## W4GeSi7 (Amm2), at 4 GPa
DFT-r2SCAN results
density of states within about 0.4 eV of the Fermi level: 0.101 states/eV per atom

## GaBNP (P3m1), at a pressure of 5 GPa
WC results
calculated smallest direct gap: 0.572 eV

## MnFe3 (P4/mmm)
MEAM (force field) results
energy relative to the Cmmm structure: -26.82 meV/atom

## paraelectric LiTaO3, +4.5% biaxial strain parallel to (0001)
HSE06@PBE results
calculated band gap: 4.84 eV
expt.: unstrained LiTaO3 (R3c): band gap = 4.71 eV (UV absorption edge)

## Ca2ZrPbO6 (P4/mmm)
MACE-MPA-0 (machine-learned potential) results
lowest optical phonon at the zone centre (negative if imaginary): -169.1 cm⁻¹

## Au3Cu3Sn2 (P-6m2), +1% biaxial strain in the (0001) plane
revPBE+SOC results
calculated band gap: 0.00 eV

## Zr2MoN3 (Immm)
SevenNet-l3i5 (machine-learned potential) results
lowest optical phonon at the zone centre (negative if imaginary): -126.7 cm⁻¹

## Fe3Co (P4/mmm)
DFT-PBE results
lattice constant a: 4.033 Å
lattice constant c: 2.838 Å
density: 8.149 g/cm³
mean distance to the nearest neighbour: 2.465 Å

## corundum-type In2O3, +1% biaxial strain parallel to (0001)
DFT (LDA) results
calculated band gap: 0.93 eV
expt.: unstrained In2O3 (corundum type, R-3c): band gap = 3.0 eV (approximate)

## ordered Ge0.5Si0.5O2 (Pmn21)
DFT-PBE results
calculated band gap: 2.76 eV

## Zn4SnSiO8 (I-4)
HSE06@PBE results
calculated band gap: 3.60 eV

## MnFeSSe, atomically thin sheet, uniaxially strained in-plane by +2.4%, normal to a shortest lattice vector, remaining dimensions unchanged
HSEsol results
remark: doubtful
magnetic moment: 0.25 μB per atom

## HfSTe, atomically thin sheet
RPBE results
remark: doubtful
electron affinity: 4.57 eV

## WGeSi (Cmcm), +1.6% uniaxial strain parallel to [100]
DFT-PBE results
remark: doubtful
density of states within about 0.2 eV of the Fermi level: 0.140 states/eV per atom

## CaHfTa2O8 (P2), ε = -2.4% along [001], all other strain components zero
DFT-PBE results
remark: doubtful
hole mass (harmonic mean over directions): 2.869 m_e

## La3FeAl2O9 (P4/mmm), -1% uniaxial strain parallel to [001]
PET-OMat-S (machine-learned potential) results
energy relative to the unstrained cell: 0.949 meV/atom
uniaxial stress, positive in tension: -2.656 GPa

## NaAgCl2 (Amm2)
PBE+D4 results
remark: doubtful: it includes the strain energy of another functional's geometry
formation energy: -1.17 eV per atom

## Cd4Al6O12S (I-43m), -2% uniaxial strain along [111]
HSE06@PBE results
calculated band gap: 4.24 eV

## C54 TiSi2 (Fddd), ε = +2.25% along [010], all other strain components zero
DFT-PBEsol results
mean distance to the nearest neighbour: 2.527 Å
shortest distance from Si to its first shell of neighbours: 2.520 Å
longest distance from Si to its first shell of neighbours: 2.814 Å

## MoAs2 (Pa-3)
PET-OMat-S (machine-learned potential) results
volume: 20.8 Å³ per atom
expt.: MoAs2 (C2): volume = 16.77 Å³/atom (diffraction)

## PbSrSn2O6 (Fm-3m)
MACE-MPA-0 (machine-learned potential) results
bulk modulus: 133 GPa

## ScInH2F2 (R3m)
rev-vdW-DF2 results
formation energy: -1.56 eV per atom

## TiCoNiAg (P4mm)
DFT (LDA) results
magnetic moment: 0.00 μB per atom

## Ga2Te3 (Cc)
revPBE results
calculated band gap: 0.64 eV
expt.: Ga2Te3 (sphalerite, F-43m): band gap = 1.35 eV (298 K)